DFT results

BaSrNbTiO₆ (P4mm), +1.2% (001) biaxial strain by DFT-PBEsol => lattice constant a 4.049 Å, lattice constant c 7.936 Å, density 5.892 g/cm³, mean distance to the nearest neighbour 2.149 Å, shortest distance from O to its first shell of neighbours 1.941 Å, longest distance from O to its first shell of neighbours 2.025 Å
AlNbO₄ (P-42₁m) by DFT-PBEsol => lattice constant a 4.702 Å, lattice constant c 5.722 Å, density 4.827 g/cm³, mean distance to the nearest neighbour 1.885 Å
Au₄In₇Sb (Amm2), at 4 GPa by DFT-PBEsol => lattice constant a 4.569 Å, lattice constant b 9.147 Å, lattice constant c 12.88 Å, density 10.57 g/cm³, mean distance to the nearest neighbour 2.776 Å, shortest distance from Sb to its first shell of neighbours 2.803 Å
grattarolaite (Fe₃PO₇) (R3m) by DFT-PBE => lattice constant a 8.157 Å, lattice constant c 6.980 Å, density 3.845 g/cm³, mean distance to the nearest neighbour 1.755 Å [measured: a = 8.006, c = 6.863 Å (rhombohedral, hexagonal setting, 300 K, powder X-ray diffraction), density 4.06 g/cm³ (single crystal, 298 K, X-ray diffraction)]
Li₃Fe₃TeO₈ (R-3m), -0.8% uniaxial strain parallel to [0001] by DFT-PBEsol => lattice constant a 6.048 Å, lattice constant c 14.54 Å, density 4.800 g/cm³, mean distance to the nearest neighbour 2.023 Å, shortest distance from Li to its first shell of neighbours 2.138 Å, longest distance from Li to its first shell of neighbours 2.207 Å
SnBi₄Te₇ (P-3m1), +1.5% (0001) biaxial strain by rev-vdW-DF2 => lattice constant a 4.505 Å, lattice constant c 23.72 Å, density 7.359 g/cm³, mean distance to the nearest neighbour 3.139 Å, shortest distance from Bi to its first shell of neighbours 3.102 Å, longest distance from Bi to its first shell of neighbours 3.294 Å [measured: unstrained SnBi4Te7 (P-3m1): a = 4.4, c = 23.981 Å (powder, X-ray diffraction)]
Ni5Ga3 (Cmmm) by DFT-PBEsol => lattice constant a 6.666 Å, lattice constant b 7.423 Å, lattice constant c 3.695 Å, density 9.129 g/cm³, mean distance to the nearest neighbour 2.435 Å, shortest distance from Ni to its first shell of neighbours 2.379 Å [measured: a = 6.72, b = 7.53, c = 3.77 Å (diffraction, on the paper's own axes)]
Hf3ZrO8 (Amm2) by DFT-PBEsol => lattice constant a 3.561 Å, lattice constant b 7.120 Å, lattice constant c 10.28 Å, density 9.611 g/cm³, mean distance to the nearest neighbour 2.061 Å, shortest distance from Hf to its first shell of neighbours 2.056 Å
GdPrIr₂Si₂ (P2₁/c) by PBE+U => lattice constant a 10.85 Å, lattice constant b 5.819 Å, lattice constant c 7.653 Å, β of the conventional cell 90.50 °
LaScIn6 (P4/mmm), +3.6% biaxial strain in the (001) plane by DFT-PBEsol => lattice constant a 4.765 Å, lattice constant c 8.861 Å, density 7.203 g/cm³, mean distance to the nearest neighbour 3.212 Å, shortest distance from In to its first shell of neighbours 3.169 Å, longest distance from In to its first shell of neighbours 3.370 Å
WBiO₄ (I4₁/a) by DFT-PBEsol => lattice constant a 5.331 Å, lattice constant c 11.43 Å, density 9.337 g/cm³, mean distance to the nearest neighbour 1.945 Å
Ca₈Fe₃Rh₂ (Pm-3m) by DFT-PBE => lattice constant a 7.059 Å
Co₂AgPd (P2/m), +0.5% uniaxial strain parallel to [001] by DFT-PBEsol => lattice constant a 4.579 Å, lattice constant b 2.650 Å, lattice constant c 4.627 Å, density 10.44 g/cm³, mean distance to the nearest neighbour 2.645 Å, shortest distance from Ag to its first shell of neighbours 2.645 Å
WMoS2Se2 (P-6m2) by r²SCAN+D3(BJ) => lattice constant a 3.234 Å, lattice constant c 12.69 Å, density 7.253 g/cm³, mean distance to the nearest neighbour 2.467 Å, shortest distance from Mo to its first shell of neighbours 2.416 Å, longest distance from Mo to its first shell of neighbours 2.416 Å
CsRbAg₄I₆ (Amm2) by DFT-PBEsol => lattice constant a 5.799 Å, lattice constant b 11.20 Å, lattice constant c 13.99 Å, density 5.156 g/cm³, mean distance to the nearest neighbour 2.971 Å, shortest distance from I to its first shell of neighbours 2.773 Å
Al₃As₂Sb (I-4m2), +2% (001) biaxial strain by DFT-PBE => lattice constant a 4.255 Å, lattice constant c 17.30 Å, density 3.736 g/cm³, mean distance to the nearest neighbour 2.549 Å, shortest distance from Sb to its first shell of neighbours 2.660 Å, longest distance from Sb to its first shell of neighbours 2.660 Å
Sb₂Se₂Te, two-dimensional (2D) nanosheet by DFT-PBEsol => lattice constant a 4.080 Å, mean distance to the nearest neighbour 2.893 Å, height between the outermost atoms 6.924 Å
CoPt₃Ge₄ (Pm), +1.5% (001) biaxial strain by DFT-PBE => lattice constant a 5.693 Å, lattice constant b 3.737 Å, lattice constant c 6.065 Å, density 12.03 g/cm³, mean distance to the nearest neighbour 2.461 Å, shortest distance from Ge to its first shell of neighbours 2.423 Å
FeGaO3 (R32), at 4 GPa by DFT-PBEsol => lattice constant a 4.970 Å, lattice constant c 13.44 Å, density 6.013 g/cm³, mean distance to the nearest neighbour 1.905 Å, mean distance from the Ga site to its 6 nearest neighbours 1.997 Å [measured: FeGaO3 (orthorhombic, Pna21) at ambient pressure: density 5.53 g/cm³ (single crystal, X-ray density, Ga(2-x)Fe(x)O3 with x near 1, X-ray diffraction)]
SnSiO4 (C2) by DFT-PBE => lattice constant a 9.139 Å, lattice constant b 5.269 Å, lattice constant c 9.181 Å, density 3.168 g/cm³, mean distance to the nearest neighbour 1.768 Å, β of the conventional cell 91.69 °
VPt₂Se₄Te₂ (P-3m1) by PBE+D3(BJ) => lattice constant a 3.810 Å, lattice constant c 15.47 Å, density 8.643 g/cm³, mean distance to the nearest neighbour 2.581 Å, shortest distance from Te to its first shell of neighbours 2.619 Å, longest distance from Te to its first shell of neighbours 2.619 Å
cuprite Cu₂O by DFT-PBEsol => lattice constant a 4.223 Å, density 6.312 g/cm³, mean distance to the nearest neighbour 1.828 Å [measured: a = 4.26 Å (cubic), density 6 g/cm³ (293 to 298 K)]
DyFeCo₄ (P-6m2), +1% (0001) biaxial strain by DFT-PBEsol => lattice constant a 4.871 Å, lattice constant c 3.882 Å, density 9.455 g/cm³, mean distance to the nearest neighbour 2.463 Å, shortest distance from Co to its first shell of neighbours 2.391 Å, longest distance from Co to its first shell of neighbours 2.452 Å
KLaO₂ (R-3m), +2.4% (10-10) biaxial strain by DFT (LDA) => lattice constant a 3.647 Å, lattice constant c 18.57 Å, density 4.801 g/cm³, mean distance to the nearest neighbour 2.511 Å, shortest distance from K to its first shell of neighbours 2.814 Å, longest distance from K to its first shell of neighbours 2.881 Å [measured: unstrained KLaO2 (α-NaFeO2 type, R-3m): a = 3.7, c = 18.71 Å (X-ray powder diffraction), density 4.72 g/cm³ (X-ray density)]
PbCr₃Sn₄O₁₂ (Im-3) by PBE+U => lattice constant a 7.906 Å
ZrNbW₂N₄ (Pmm2), -1.5% (001) biaxial strain by DFT-r2SCAN => lattice constant a 2.909 Å, lattice constant b 5.573 Å, lattice constant c 5.167 Å, density 12.05 g/cm³, mean distance to the nearest neighbour 2.165 Å, shortest distance from N to its first shell of neighbours 2.124 Å
Co₃PdSb₈ (R-3) by DFT-PBE => lattice constant a 9.111 Å, lattice constant c 10.61 Å
Ca₂LaMn₃O₇ (Pmmm) by PBE+U => lattice constant a 3.749 Å, lattice constant b 4.084 Å, lattice constant c 11.77 Å
Ti₃SiO₈ (P2/m), -1.2% (001) biaxial strain by DFT-PBEsol => lattice constant a 4.437 Å, lattice constant b 2.838 Å, lattice constant c 9.177 Å, density 4.305 g/cm³, mean distance to the nearest neighbour 1.861 Å, shortest distance from Ti to its first shell of neighbours 1.895 Å
TiSi₂O₆ (C222), at 3 GPa by DFT-PBEsol => lattice constant a 5.110 Å, lattice constant b 9.318 Å, lattice constant c 5.793 Å, density 2.408 g/cm³, mean distance to the nearest neighbour 1.634 Å
berlinite (AlPO₄), +3% uniaxial strain parallel to [11-20] by DFT-PBEsol => lattice constant a 5.009 Å, lattice constant c 10.99 Å, density 2.503 g/cm³, mean distance to the nearest neighbour 1.570 Å, shortest distance from O to its first shell of neighbours 1.533 Å, longest distance from O to its first shell of neighbours 1.536 Å [measured: unstrained AlPO4 (berlinite (trigonal), P3121): a = 4.943 Å; unstrained AlPO4 (hexagonal, P3121): density 2.59 g/cm³ (298 K)]
In₂GeSnO₇ (Cm) by DFT-PBE (remark: doubtful) => lattice constant a 6.709 Å